{"compound": "monoclinic ordered Ga1.5Al0.5O3", "space_group": "Cm", "method": "PET-OMat-S+D3(BJ) (machine-learned potential)", "V/N [A^3/atom]": 10.4}
{"compound": "rhombohedral AgCsF2", "space_group": "R-3m", "method": "revPBE", "theoretical minimum direct band gap [eV]": 2.291}
{"compound": "trigonal F6HgLiNi", "space_group": "P-31c", "method": "PBE+U", "a-axis lattice constant [angstrom]": 5.200, "unit-cell edge length c [angstrom]": 9.848}
{"compound": "InAlPSb", "space_group": "Pmm2", "system": "+1.5% shear strain between [010] and [100]", "method": "MACE-MPA-0 (machine-learned potential)", "remark": "without LO-TO splitting", "maximum zone-center phonon frequency (no LO-TO splitting) [cm-1]": 360}
{"compound": "trigonal Al4BN6Sc", "space_group": "P3m1", "method": "GGA-PBE", "V/N [A^3/atom]": 10.5}
{"compound": "tetragonal HfO2 (hafnia)", "space_group": "P4_2/nmc", "method": "HSE", "theoretical minimum direct band gap [eV]": 6.500, "measured": "HfO2 (phase not stated): smallest direct gap 5.9 eV"}
{"compound": "α-O4SnW", "method": "GGA-PBE", "effective mass of electrons [m_0]": 2.63}
{"compound": "SrSc2TiO6", "space_group": "P4/mmm", "method": "GGA-PBEsol", "V/N [A^3/atom]": 12.3}
{"compound": "hexagonal diamond Si", "space_group": "P63/mmc", "method": "GGA-PBE", "theoretical band gap [eV]": 0.41, "measured": "band gap 1.2 eV (4-layer polytype, optical transmission)"}
{"compound": "monoclinic ordered In0.5Ga0.5As", "space_group": "Cm", "method": "MACE-MPA-0 (machine-learned potential)", "V/N [A^3/atom]": 26.8}
{"compound": "rhombohedral GeSb2SeTe3", "space_group": "R3m", "method": "r2SCAN+rVV10", "remark": "doubtful: it includes the strain energy of another functional's geometry", "enthalpy of formation [eV atom⁻¹]": 0.02}
{"compound": "trigonal CdPbTe2", "space_group": "P3m1", "method": "GGA-PBE", "enthalpy of formation [eV atom⁻¹]": -0.32}
{"compound": "hexagonal NaBiS2 (sodium bismuth sulfide)", "space_group": "P-6m2", "method": "PET-OMAD-S (machine-learned potential)", "lowest Γ-point phonon frequency excluding acoustic modes (imaginary reported as negative) [cm-1]": -105.3}
{"compound": "trigonal C4Hf5Mo", "space_group": "P-3m1", "method": "GGA-PBEsol", "V/N [A^3/atom]": 14.4}
{"compound": "orthorhombic AsGaInN", "space_group": "Pmm2", "method": "GGA-PBEsol", "enthalpy of formation [eV atom⁻¹]": -0.02}
{"compound": "cubic Na3AsS4 (sodium thioarsenate)", "space_group": "P-43m", "method": "GGA-PBEsol", "remark": "doubtful", "harmonic mean of the directional hole effective masses [m_0]": 4.407}